DFT results

Within LDA, Ge2ScGaTe5 (P3m1, #156) is found to have an electronic DOS in a window of about ±0.2 eV centered on the Fermi energy of 0.361 states/eV per atom. ScGaO3 (R3c, #161) (at 7.5 GPa) was studied in PBEsol, where its atomic volume equals 10.3 Å3/atom. NbRu3O8 (Cmmm, #65) was studied in GFN1-xTB (tight binding) (remark: without LO-TO splitting), where its highest optical phonon frequency at Γ equals 618 cm⁻¹. GaAlO3 (R3c, #161) was studied in PBE (remark: doubtful: it includes the strain energy of another functional's geometry), where its ΔEf equals -2.37 eV/atom. Within PBEsol, wurtzite CdS (P63mc) (+0.75% biaxial strain in the (0001) plane) (remark: doubtful) is found to have an average ε∞ of 6.440 and a long-wavelength refractive index n∞ averaged over polarisation directions of 2.538. As measured, unstrained CdS (P63mc) has a refractive index of 2.34 (low-intensity index). As measured, unstrained CdS (hexagonal, P63mc) has an electronic permittivity of 5.3 (298 K). demicheleite-(Br) (BiSBr) (uniaxial strain ε = +1.5% along [010]) was studied in LDA, where its conduction-band effective mass equals 0.37 m0. Within PBE+SOC, LaPbAlNbO6 (F-43m) (at 10 GPa) is found to have an electronic DOS in a window of about ±0.2 eV centered on the Fermi energy of 0.532 states/eV per atom. α-Zr (P63/mmc) (+2% uniaxial strain along [11-20]) was studied in AM05, where its electronic DOS in a window of about ±0.2 eV centered on the Fermi energy equals 1.055 states/eV per atom and its average Fermi velocity equals 3.186 10⁵ m/s. Within MACE-MPA-0 (machine-learned potential), CuBiSCl2 (Cmcm, #63) (uniaxial strain ε = -3% along [010]) (remark: without LO-TO splitting) is found to have a highest optical phonon frequency at Γ of 329 cm⁻¹. Within HSE06, SiO2 (C2/c) (-4.5% uniaxial strain along [010], other dimensions held) is found to have a calculated Eg^dir of 7.561 eV. In the lab, unstrained SiO2 (P42/mnm) shows an optical gap of 8.75 eV (single crystal, 290 K, optical absorption threshold). Within PBE, L12 Pt3Fe (Pm-3m, #221) (remark: not the ground state) is found to have an atomic volume of 15.0 Å3/atom. Measurements on it find a volume of 14.42 Å³/atom (diffraction). Zr3VN4 (Pm-3m, #221) was studied in PBE, where its total magnetic moment per atom equals 0.00 μB per atom. 4H-ZnS (P63mc) (+1.6% biaxial strain in the (0001) plane) was studied in Stillinger-Weber (force field) (remark: without LO-TO splitting), where its highest optical phonon frequency at Γ equals 468 cm⁻¹. Measurements on unstrained ZnS (F-43m) find a highest zone-centre phonon of 277 cm⁻¹ (Raman scattering at room temperature). Within PBEsol, BaRu3O6 (R3m, #160) (remark: doubtful: the cell's symmetry or starting geometry may have kept it from a lower structure) is found to have a total magnetic moment per atom of 0.09 μB per atom. Within PBEsol, SnWO5 (Cc, #9) (at 6 GPa) is found to have a calculated band gap Eg of 1.48 eV. Within HSE06@PBE, HfPtS2Se2 (Pm, #6) (strained +2.25% in shear between [010] and [100]) is found to have a calculated Eg^dir of 1.351 eV. Within r2SCAN, CdSnN2 (R3m, #160) (cell parameters taken from ZnSnN2) is found to have an electronic DOS in a window of about ±0.2 eV centered on the Fermi energy of 0.104 states/eV per atom. Within GFN1-xTB (tight binding), willemite-II Si3N4 (I-43d) (at 4 GPa) (remark: without LO-TO splitting) is found to have a highest optical phonon frequency at Γ of 775 cm⁻¹. Experimentally, Si3N4 (beta, P63/m) at ambient pressure has a highest zone-centre phonon of 1045 cm⁻¹ (ceramic, 300 K, micro-Raman). Within PBE, cuprite-type Ag2O is found to have a calculated density of 6.907 g/cm^3, an avg. NN distance rNN of 2.084 Å, a length of lattice vector a of 4.812 Å and a mean distance d_avg of the 2 nearest atoms from the Ag site of 2.084 Å. When Ag2O (Pn-3m) is measured, the density is 7.143 g/cm³ (cubic, 289.8 K) and a = 4.736 Å (cuprite type, 298 K). Within Stillinger-Weber (force field), Cd2ZnSe3 (I-4m2, #119) (remark: without LO-TO splitting) is found to have a highest optical phonon frequency at Γ of 309 cm⁻¹. Within PW91, Ag3CuCl2Br2 (R-3m, #166) (remark: doubtful: it includes the strain energy of another functional's geometry) is found to have a ΔEf of -0.37 eV/atom. Within PBEsol, BaPbSn2O6 (Pmm2, #25) (remark: doubtful) is found to have a directionally averaged hole effective mass (harmonic mean) of 1.226 m0. Within PBEsol, PtNiGeSi (Pmn21, #31) is found to have an atomic volume of 14.1 Å3/atom. Lu4NiCd (F-43m) was studied in PBE, where its atomic volume equals 24.0 Å3/atom.